MnTe (manganese(II) telluride) [No. 225]
functional: LDA
remark: not the ground state
DOS within ~0.4 eV of E_F: 0.989 states/eV per atom
spin polarisation near the Fermi level: -51.87 %
maximum local spin moment: 3.778 μ_B
experimental value: MnTe (P63/mmc): ordered moment 4.62 μB (for Mn, at 2 K, by neutron diffraction, on a single crystal)

Ba2H2O2BrCl [No. 156], superlattice, 1/1 stacking
functional: optPBE-vdW
formation energy per atom: -2.26 eV atom⁻¹

ZnSiSbAs [No. 5], superlattice, 3/3 stacking
functional: M06-2X
computed band-gap energy: 3.16 eV

tetragonal rutile stannic oxide
functional: PBE0-1/3
computed band-gap energy: 4.42 eV
experimental value: band gap 3.7 eV (rutile)

Fe2RbSe2 [No. 139]
functional: GGA-PBEsol
DOS within ~0.4 eV of E_F: 0.652 states/eV per atom
spin polarisation near the Fermi level: 14.41 %
maximum local spin moment: 2.718 μ_B

KInO2 [No. 194]
functional: r²SCAN
CBM effective mass: 0.33 m_0

NbSe2H [No. 160]
functional: r2SCAN+D3(BJ)
C33: 47.65 GPa
C44: 13.87 GPa
polycrystalline Poisson's ratio ν (Hill average): 0.236

CdTeSe2 [No. 12]
functional: r²SCAN
DOS within ~0.4 eV of E_F: 0.137 states/eV per atom

Po3AsP [No. 13], superlattice, 2/2 stacking
functional: rev-vdW-DF2
formation energy per atom: 0.15 eV atom⁻¹

BSe (boron monoselenide), atomically thin sheet, double layer, 180° relative rotation, Se facing a hollow of the other layer
functional: r2SCAN+rVV10
interlayer binding energy of the bilayer: 0.255 J/m²

Fe3Pd4Ni [No. 139]
functional: rVV10
DOS within ~0.4 eV of E_F: 0.913 states/eV per atom
spin polarisation near the Fermi level: -63.55 %
maximum local spin moment: 3.182 μ_B
MAE per atom (> 0 for easy axis): -0.038 meV per atom
magnetocrystalline anisotropy energy density (positive for an easy axis): -0.437 MJ/m³
orbital magnetic moment of the most magnetic element: 0.078 μ_B

half-Heusler YbPtSb
functional: GGA-PBEsol
polycrystalline Poisson's ratio ν (Hill average): 0.326
v_L (polycrystal): 3.551 km/s
polycrystalline transverse sound velocity: 1.804 km/s
Debye temperature Θ_D from the average sound velocity: 211.3 K

V2InC [No. 194]
functional: MACE-MPA-0 (machine-learned potential)
formation energy per atom: -0.39 eV atom⁻¹

PbZnSeTe, sheet
functional: vdW-DF3-opt1
remark: doubtful
CBM depth below vacuum: 4.49 eV

Sr2La2CoRh [No. 38], superlattice, 1/1 stacking
functional: HSE
mean atomic volume: 32.1 A^3/atom

MgCu2SnSe2S2 [No. 3], superlattice, 1/1 stacking
functional: MACE-MPA-0 (machine-learned potential)
G_Hill: 19.89 GPa
modulus of elasticity (Hill average): 53.24 GPa
maximum zone-centre vibrational frequency of the computational cell: 312.9 cm^-1
polycrystalline Poisson's ratio ν (Hill average): 0.338
v_L (polycrystal): 4.266 km/s
polycrystalline transverse sound velocity: 2.109 km/s

ordered CaMgTa0.5Nb0.5N3 [No. 1], superlattice, 2/2 stacking
functional: PET-MAD-S 1.6 (machine-learned potential)
G_Hill: 58.99 GPa
modulus of elasticity (Hill average): 153.8 GPa
polycrystalline Poisson's ratio ν (Hill average): 0.303
v_L (polycrystal): 6.592 km/s
polycrystalline transverse sound velocity: 3.501 km/s
Debye temperature Θ_D from the average sound velocity: 483.4 K

CaPbTl2Se2Br2 [No. 160], superlattice, 1/1 stacking
functional: r2SCAN+rVV10
density ρ: 6.371 g/cm^3
average nearest-neighbour interatomic distance: 3.024 Å
unit cell dimension a: 4.287 Å
c lattice constant: 47.84 Å
mean bond length at the Ca site for 6-fold coordination: 2.958 Å
mean bond length at the Pb site for 6-fold coordination: 3.062 Å

NbMnNi2 [No. 139]
functional: WC
computed band-gap energy: 0.00 eV

ordered BaMo0.5W0.5O4 [No. 13], superlattice, 2/2 stacking
functional: r²SCAN
computed band-gap energy: 4.50 eV

Pb3S2I2 [No. 12]
functional: GGA-PBEsol
mean atomic volume: 33.8 A^3/atom

InSH [No. 6]
functional: rev-vdW-DF2
CBM effective mass: 0.31 m_0

MnCu [No. 47], superlattice, 1/1 stacking
functional: GGA-PBEsol
density ρ: 8.697 g/cm^3
average nearest-neighbour interatomic distance: 2.244 Å
unit cell dimension a: 2.387 Å
unit-cell edge length b: 4.228 Å
c lattice constant: 6.725 Å
mean bond length at the Mn site for 11-fold coordination: 2.535 Å

GeSeS [No. 14], superlattice, 2/2 stacking
functional: MACE-MPA-0+D3(BJ) (machine-learned potential)
G_Hill: 9.42 GPa
modulus of elasticity (Hill average): 23.83 GPa
polycrystalline Poisson's ratio ν (Hill average): 0.265

NaPoSe2 [No. 141]
functional: r²SCAN
computed band-gap energy: 0.00 eV

ordered ZrPtSi0.25Ge0.75 [No. 6]
functional: GGA-PBEsol
DOS within ~0.4 eV of E_F: 0.284 states/eV per atom

Mg2RuAg [No. 123]
functional: r²SCAN
DOS within ~0.4 eV of E_F: 0.484 states/eV per atom

Pt2Ag [No. 164]
functional: BLYP
mean atomic volume: 17.1 A^3/atom

LaCuHgAu [No. 12], superlattice, 2/2 stacking
functional: r2SCAN+SOC
remark: doubtful: it includes the strain energy of another functional's geometry
formation energy per atom: -0.48 eV atom⁻¹

AgPN2 [No. 122]
functional: GGA-PBEsol
CBM effective mass: 0.46 m_0

ordered CaPdAlSi0.5Ge0.5 [No. 6], superlattice, 2/2 stacking
functional: r²SCAN
mean atomic volume: 20.7 A^3/atom

VCoSi2 [P4/nmm]
functional: LDA
DOS within ~0.4 eV of E_F: 0.739 states/eV per atom